Calculated properties

crystal & symmetry & case & theory & remark & result & experimental value \\
\hline
lonsdaleite (carbon) & #194 & - & DFT-PBE & - & volume 5.7 Å³/atom & volume 5.66 Å³/atom (diffraction) \\
Sc2AsPO8 & #119 & +3% [100] uniaxial strain, lateral dimensions fixed & DFT (r2SCAN) & doubtful & mean electron mass 0.90 m_e & - \\
HfZrGe2O8 & #82 & -1% uniaxial deformation along [110] & DFT-PBE & doubtful & mean electron mass 0.80 m_e & - \\
KYSn2O6 & P4/mmm & - & DFT (LDA) & doubtful: it includes the strain energy of another functional's geometry & energy of formation -2.40 eV/atom & - \\